With DFT-HSE06, we obtain for MgWRh2 (P4/mmm, #123) (+1.5% (100) biaxial strain) (remark: doubtful) a strain energy of 7.829 meV/atom.
With BLYP, we obtain for PtSn3S8 (R-3m, #166) a volume per atom of 26 Å³ per atom.
With HSEsol, we obtain for Mg4HgSe2Te3 (Imm2) (on the lattice of Mg4MnSe2Te3) a calculated band gap E_g of 2.0 eV.
Calculations on SrAg2Ga (R-3m, #166) with DFT-HSE06 yield a bulk modulus B of 42 GPa.
With DFT-PBEsol, we obtain for Fe6AlGaSi4 (I4/mmm, #139) a longitudinal acoustic velocity (polycrystalline average) of 7.739 km/s, a v_t (polycrystal) of 4.427 km/s and a Debye characteristic temperature from elastic data of 667.0 K.
With HSE12s, we obtain for KBiF4 (I4_1/amd, #141) a volume per atom of 16 Å³ per atom.
Calculations on In2Ga5P3As4 (R3m, #160) with DFT (LDA) yield an enthalpy of formation of -0.3 eV per atom.
Calculations on Hg5SeTe4 (R3m, #160) with PET-OMat-S (machine-learned potential) yield a lowest q = 0 optical phonon frequency ν_opt (minus sign if imaginary) of 17.09 cm^-1.
With DFT-r2SCAN, we obtain for CaCoAlSi2 (I-4m2) a volume per atom of 16 Å³ per atom.
Calculations on Cu2AlBSe4 (I-4, #82) (-3% strain applied along the [001] axis) with PET-MAD-S 1.6 (machine-learned potential) (remark: without LO-TO splitting) yield a highest Γ-point phonon frequency of 536 cm^-1.
With DFT-r2SCAN, we obtain for Ba2SrTiSn2O9 (P-3m1, #164) a volume per atom of 13 Å³ per atom.
Calculations on HfTaNbRu3 (P4mm, #99) with MACE-MPA-0 (machine-learned potential) yield an elastic constant C44 of 34.21 GPa, a Poisson's ratio ν_H in the Hill approximation of 0.386, a longitudinal acoustic velocity (polycrystalline average) of 4.322 km/s, a v_t (polycrystal) of 1.861 km/s and a Debye characteristic temperature from elastic data of 246.3 K.
With DFT-HSE06, we obtain for wurtzite beryllium telluride (at 4 GPa) a calculated lowest direct band-gap energy E_dir of 3.713 eV. In the lab, BeTe (zinc blende, F-43m) at ambient pressure shows a smallest direct gap of 4.1 eV (300 K, optical reflection).
With DFT-r2SCAN, we obtain for CoRuF6 (R-3, #148) (at 3 GPa) (remark: doubtful: the run may have ended in a false, metastable or unconverged electronic or spin state; without LO-TO splitting) a highest Γ-point phonon frequency of 578 cm^-1.
Calculations on In4Ga2AsP3Sb2 (P1) with r²SCAN+D3(BJ) yield a volume per atom of 27 Å³ per atom.
With TASK, we obtain for CaPbF6 (R-3) a CBM effective mass of 1.79 mₑ.
With DFT-PBEsol, we obtain for HfNb3N4 (Pmmm, #47) (lattice fixed to that of HfZr3N4) a calculated band gap E_g of 0.0 eV.
Calculations on Ba2TlVO6 (Fm-3m, #225) with SCAN yield a CBM effective mass of 0.31 mₑ.
Calculations on carbon ditelluride (Pa-3, #205) with r²SCAN+D3(BJ) yield a lattice parameter along the a axis of 7.562 Å, a volumetric mass density of 4.104 g/cm3, a mean nearest-neighbour distance of 1.904 Å, a shortest bond length from Te to its first coordination sphere of 1.904 Å and a longest Te bond length in the first coordination shell of 1.904 Å.
With DFT (LDA), we obtain for Sb4O4SeS (Pm, #6) a calculated band gap E_g of 1.5 eV.
Calculations on Li2HgGeS2Te2 (C2, #5) with optPBE-vdW yield a volume per atom of 26 Å³ per atom.
With DFT-PBEsol, we obtain for CoPtF6 (R-3) (+1.6% biaxial strain in the (10-10) plane) a magnetic moment of 0.4 μB/atom.
Calculations on Au2InSi3 (P-4m2, #115) with optB88-vdW yield a volume per atom of 20 Å³ per atom.
Calculations on ScInZr2N4 (Cmmm, #65) with HISS yield a calculated band gap E_g of 0.0 eV.
Calculations on MgCdHg3Te5 (R3m, #160) with DFT-r2SCAN yield a volume per atom of 35 Å³ per atom.
With DFT-PBEsol, we obtain for Li3Sb (Fm-3m) a volume per atom of 17 Å³ per atom. In experiments on it, the volume is 17.64 Å³/atom (diffraction).
Calculations on Ta2Cu2Si2AsP (P4mm) (on the lattice of Zr2Cu2Si2AsP) with DFT-r2SCAN yield a calculated band gap E_g of 0.0 eV.
Calculations on Ag5BrI4 (I4/mmm, #139) (-1% (110) biaxial strain) with GFN1-xTB (tight binding) yield a strain energy of 1.892 meV/atom and a mean in-plane stress σ_∥ (positive = tensile) of -1.115 GPa.
With DFT-PBEsol, we obtain for Rb2KInI2Br2 (P2/m, #10) an enthalpy of formation of -1.4 eV per atom.
Calculations on VCu3 (Pm-3m, #221) with HSE12 yield a lowest q = 0 optical phonon frequency ν_opt (minus sign if imaginary) of 149.0 cm^-1.
With MACE-MPA-0 (machine-learned potential), we obtain for BaAgPO4 (I-4, #82) a volume per atom of 20 Å³ per atom.
With DFT-r2SCAN, we obtain for Na2Al2S3Te (C2, #5) a lowest q = 0 optical phonon frequency ν_opt (minus sign if imaginary) of 75.41 cm^-1, an average ε_∞ of 4.173 and a static refractive index n(0) averaged over directions of 2.043.